Simulation summary

Ge1 O3 Zn1 (Pnma), substitutional As impurity at the Zn site (As_Zn), 1 of 8 replaced / hybrid DFT (HSE06) / calculated widest gap near the Fermi level 2.472 eV / calculated gap between filled and empty levels 0.000 eV
Br4 H4 O1 S3 Zr4 (R3m) / SevenNet-l3i5+D3(BJ) (machine-learned potential) / elastic constant C44 5.48 GPa / highest zone-centre vibration of the computed cell 1920 cm⁻¹ / energy of mixing from ZrSHBr and ZrOHBr in the R3m structure 1.105 meV/atom / Poisson's ratio (Hill average) 0.332
YAgS2 (C2), (100) surface, 13.3 Å film / HISS / calculated band gap 3.04 eV
Ag1 Ge1 P3 Si1 (Cm), (0 1 0) slab, 7.5 Å thick layer / DFT (r2SCAN) / calculated band gap 0.33 eV
Li4NpO5 (I4/m) / hybrid DFT (HSE06) / calculated gap between filled and empty levels 3.925 eV / largest spin moment on one atom 1.228 μB
Al2 La1 Pd2 (P4/nmm) / DFT (r2SCAN) / lattice constant a 4.437 Å / lattice constant c 10.02 Å; vs experiment: a = 4.439, c = 9.915 Å (tetragonal CaBe2Ge2 type, powder X-ray diffraction)
Mg4 Pd2 Sn5 (P2/m), substitutional Ga impurity at the Sn site (Ga_Sn) (site 2 of 3), 1 of 15 replaced / hybrid DFT (HSE06) (remark: doubtful) / substitution energy -0.02 eV
F1 Mo1 O4 P1 (C2/c) / rMS-RPBEl / net moment 0.29 μB/atom